When RbYS2 (R-3m) is calculated with HSE06@PBE, the calculated band gap is 3.40 eV. In the lab, RbYS2 (R-3m) shows a band gap of 4.04 eV (doped, band edge in photoluminescence excitation).
We ran optB88-vdW on MoSSe (P-6m2) and found that its volume is 20.0 Å³ per atom.
When Ba2ZnMoO6 (Fm-3m) is calculated with GGA-PBE, the volume is 13.7 Å³ per atom.
We ran GGA-PBE on Cs2AgAlF6 (Fm-3m) (remark: doubtful) and found that its hole mass (harmonic mean over directions) is 5.822 m_e.
When In2GaAlO6 (Cm) is calculated with PBE+D3, the hole mass (harmonic mean over directions) is 3.584 m_e.
We ran GGA-PBE on Ag and found that its volume is 17.7 Å³ per atom. In the lab, it shows a volume of 17.05 Å³/atom (293 K, diffraction).
When Li4CdGeO4 (C2/m) is calculated with MACE-MPA-0 (machine-learned potential), the formation energy is -1.45 eV per atom.
When NbWTe4 (P-6m2) is calculated with LDA, the density of states within about 0.2 eV of the Fermi level is 0.586 states/eV per atom.
We ran PET-OMat-S (machine-learned potential) on Hf3NbO8 (Amm2) (-3% uniaxial strain along [010]) and found that its energy relative to the unstrained cell is 7.191 meV/atom and its uniaxial stress, positive in tension is -6.897 GPa.
We ran PBE+D3(BJ) on ZnCl2 (Ibam) and found that its volume is 25.9 Å³ per atom. Measurements on ZnCl2 (P21/c) find a volume of 25.33 Å³/atom (diffraction).
When Ru7Rh (Amm2) is calculated with r²SCAN, the longest distance from Rh to its first shell of neighbours is 2.718 Å.
When a free-standing 2D crystal of PbO is calculated with GGA-PBEsol, the lowest optical phonon at the zone centre (negative if imaginary) is 55.53 cm⁻¹.